When the (11$\bar{2}$0) surface plane of Ni1 Pd1 Si1 in P3m1, trigonal (5.9 Å film) is calculated with PBEsol, the calculated E$_{gap}$ is 0.00 eV.
We ran HSE06@PBE on the (11$\bar{2}$0) surface plane of lutetium(III) fluoride in P$\bar{3}$m1, trigonal (7.7 Å film) and found that its calculated E$_{gap}$ is 9.20 eV.
When NaLiNb2O6 in R3 is calculated with PBEsol, the lattice parameter along the a axis is 5.339 angstrom and the unit cell dimension c is 13.81 angstrom.
When the (11$\bar{2}$0) surface plane of Al1 Bi1 Ga1 Sb1 in R3m, rhombohedral (6.7 Å film) is calculated with PBEsol, the work function Φ is 4.59 eV.
When a thin (001)-oriented layer of columbium carbide (about 9 Å thick, with Zr for the outermost Nb) is calculated with PBE, the work function Φ is 3.36 eV.
When a neutral zinc self-interstitial (Zn$_{i}$) in ordered Zn$_{2}$Ge$_{0.5}$Si$_{0.5}$O$_{4}$ in I$\bar{4}$, tetragonal (28-atom cell) is calculated with LDA, the calculated largest gap near E$_{F}$ is 1.415 eV and the calculated E$_{LUMO}$ − E$_{HOMO}$ is 1.415 eV.
When an atomically thin sheet of In1 Sb1 Te3 in R3m, rhombohedral (2 layers) is calculated with PBE+D3(BJ) (remark: doubtful), the density of states within about 0.2 eV of the Fermi energy is 0.114 states/eV per atom.
We ran LDA on the (001) surface of TiVSi4 in P2/c (8.1 Å film) and found that its density of states within about 0.2 eV of the Fermi energy is 0.652 states/eV per atom.
When the (11$\bar{2}$0) surface plane of indium mononitride (10.7 Å film) is calculated with PBEsol (remark: doubtful: it includes the strain energy of another functional's geometry), the surface formation energy is 1.39 J/m2.
When Sc4Au4SnGe3 in P-43m is calculated with PET-OMat-S (machine-learned potential), the VRH shear modulus G is 35.87 GPa, the isotropic Young's modulus in the Voigt–Reuss–Hill (VRH) scheme is 95.10 GPa, the max. Γ phonon freq. (computed cell) is 237.2 cm^-1, the energy relative to the composition-weighted average of ScAuSn and ScAuGe in their F$\bar{4}$3m forms is 9.392 meV/atom, the ν$_{VRH}$ is 0.325 and the aggregate compressional wave velocity V$_{P}$ is 4.043 km s⁻¹.
When the (001) surface plane of rutile molybdenum(IV) oxide in P4$_{2}$/mnm, tetragonal (4.8 Å film) is calculated with MACE-MPA-0 (machine-learned potential) (remark: doubtful: the cells may differ in a second way, such as a distortion that only some of them made, so their differences needn't come from the stated change), the surface formation energy is 1.76 J/m2.
We ran PBEsol on lead incorporated on the indium sublattice (Pb$_{In}$) (site 3 of 3) in ordered InP$_{0.6}$As$_{0.4}$ in Cm, monoclinic (1 in 15) and found that its calculated E$_{LUMO}$ − E$_{HOMO}$ is 0.000 eV.
When the (100) surface plane of Na6 O5 Pb1 in I4mm, tetragonal (3.9 Å film) is calculated with optB88-vdW, the work function Φ is 3.74 eV.
We ran PBE on a thin (001)-oriented layer of cadmium monoxide (about 12 Å thick) (remark: doubtful) and found that its density of states within about 0.2 eV of the Fermi energy is 0.051 states/eV per atom.
We ran LDA on Co1 Pd1 in R$\bar{3}$m, rhombohedral and found that its density of states within about 0.2 eV of the Fermi energy is 1.122 states/eV per atom, its Fermi-surface average of v$_{F}$ is 3.450 10⁵ m/s, its DOS spin polarization near E$_{F}$ is -75.26 % and its maximum site-projected spin moment is 1.825 μB. Experimentally, Co0.5Pd0.5 (alloy, Fm-3m) has an ordered moment of 1.97 μB (for Co, magnetic diffuse neutron scattering).
We ran LDA on Nb1 S3 Te1 W1 in P3m1, trigonal (remark: doubtful) and found that its density of states within about 0.4 eV of the Fermi energy is 0.482 states/eV per atom.
We ran PET-OMat-S (machine-learned potential) on ordered InSb$_{0.25}$As$_{0.75}$ in P$\bar{4}$3m, cubic and found that its aggregate shear-wave velocity V$_{S}$ is 2.077 km s⁻¹ and its Debye temperature derived from elastic moduli is 218.6 K.
We ran PET-MAD-S 1.6+D3(BJ) (machine-learned potential) on an atomically thin sheet of Hf1 S1 Se3 Sn1 and found that its E$_{mix}$ (reference: HfSnS$_{4}$ and HfSnSe$_{4}$ sheets of the same type) is -7.265 meV/atom.
When SiO2 in Cc is calculated with LDA, the mean atomic volume is 14.9 A^3/atom. When it is measured, the volume is 14.74 Å³/atom (diffraction).
When Au1 In4 Mn1 in I422, tetragonal is calculated with PBE, the density of states within about 0.4 eV of the Fermi energy is 0.600 states/eV per atom, the DOS spin polarization near E$_{F}$ is -29.75 % and the maximum site-projected spin moment is 3.451 μB.
We ran LDA on the (100) surface plane of Co2 Si2 Ti1 V1 in Pmn2$_{1}$, orthorhombic (5.4 Å film) (remark: doubtful: it includes the strain energy of another functional's geometry) and found that its surface formation energy is 3.20 J/m2.
We ran PBEsol on Dy1 Mn2 Si2 in I4/mmm, tetragonal and found that its lattice parameter along the a axis is 3.852 angstrom, its unit cell dimension c is 10.14 angstrom, its calculated density is 7.253 g/cm³, its mean nearest-neighbour distance is 2.461 angstrom and its shortest nearest-neighbor distance is 2.330 angstrom. Measurements on it find a = 3.923, c = 10.453 Å (ThCr2Si2 type, powder, X-ray diffraction).
When C38-type manganese aluminum germanide is calculated with MACE-MPA-0 (machine-learned potential), the mean atomic volume is 14.7 A^3/atom. When it is measured, the volume is 15.15 Å³/atom (diffraction).
When SiS2 in Pa-3 is calculated with PBEsol, the ΔE$_{f}$ is -0.28 eV/atom. In the lab, SiS2 (Ibam) shows a formation enthalpy of -250.6 kJ/mol (298 K).